First-principles data

formula & space group & experiment & theory & remark & calculated energy gap [eV] \\
\hline
FeOF (iron oxyfluoride) & Pmc2$_1$ & - & HSE06 hybrid DFT & - & 3.8 \\
AcCl$_4$La$_3$O$_4$ & Pmm2 & - & HSE06 hybrid DFT & - & 5.7 \\
BBiCrO$_5$ & C2/c & - & HSE06 hybrid DFT & - & 0.6 \\
TlAu(IO3)4 & C2 & - & HSE06 hybrid DFT & - & 3.2 \\
As$_2$P$_3$Sc$_6$Se & C2/m & - & r2SCAN meta-GGA & - & 0.0 \\
BrS$_2$SbSn & P2$_1$/m & - & HSE06 hybrid DFT & - & 1.7 \\
LiPdRuSi & F-43m & - & r2SCAN meta-GGA & - & 0.0 \\
Br$_6$CsScSn & P312 & - & HSE06 hybrid DFT & - & 3.6 \\
Ag2MgGeSe4 & I-4 & - & HSE06 hybrid DFT & - & 1.6 \\
Ba$_4$ClIN$_2$ & R-3m & - & HSE06 hybrid DFT & - & 1.9 \\
Cu$_2$FePd$_6$ & Fmmm & - & HSE06 hybrid DFT & - & 0.0 \\
Ag3MnCl2F6 & C2/m & - & HSE06 hybrid DFT & - & 0.1 \\
Ba$_2$O$_6$UZr & C2/m & - & HSE06 hybrid DFT & - & 2.4 \\
HoK$_2$PmTe$_4$ & P2/m & - & HSE06 hybrid DFT & 4f levels left out & 1.9 \\
CoMgO$_{12}$P$_3$Ti & R3c & - & HSE06 hybrid DFT & - & 3.0 \\
O$_{24}$Sb$_3$V$_7$ & P1 & - & HSE06 hybrid DFT & - & 2.3 \\
AgAs$_4$Ba$_3$ & Immm & - & r2SCAN+rVV10 & - & 0.0 \\
O$_4$Rb$_2$SmTm & P2/m & - & HSE06 hybrid DFT & 4f levels left out & 4.9 \\
V₂CrCsO₇ & P2/c, monoclinic & - & HSE06 hybrid DFT & - & 3.1 \\
Cu$_3$O$_6$Ru & R-3 & - & HSE06 hybrid DFT & - & 0.0 \\
La3CSe2 & C2/c & - & HSE06 hybrid DFT & - & 0.0 \\
Fe$_2$MnO$_{24}$P$_6$Ti$_3$ & P1 & - & HSE06 hybrid DFT & - & 2.1 \\
AuBaTe$_3$V & P2$_1$/m & - & HSE06 hybrid DFT & - & 0.0 \\
C$_{32}$H$_{22}$F$_2$N$_6$NiS$_4$ & P-1 & - & r2SCAN+rVV10 & - & 1.4 \\
BaCuLaSe$_3$ & Pnma & - & HSE06 hybrid DFT & - & 1.9 \\
MgCm2IrO6 & P21/c & - & HSE06 hybrid DFT & - & 1.2 \\
CaF$_6$Sr$_2$ & Immm & - & HSE06 hybrid DFT & - & 9.1 \\
Br$_4$Ca & P-1 & - & HSE06 hybrid DFT & - & 2.9 \\
Al$_2$Ge$_2$O$_8$Sr & P-3 & - & HSE06 hybrid DFT & - & 5.7 \\
As$_2$Li$_2$NaY & P-3m1 & - & HSE06 hybrid DFT & - & 0.9 \\
AgCl$_6$TlZr & P-31c & - & HSE06 hybrid DFT & - & 3.4 \\
kesterite AgCuSe$_4$SnZn & - & AgCuSe4SnZn (alloy, I-4): band gap 1.12 eV (film) & HSE06 hybrid DFT & - & 0.8 \\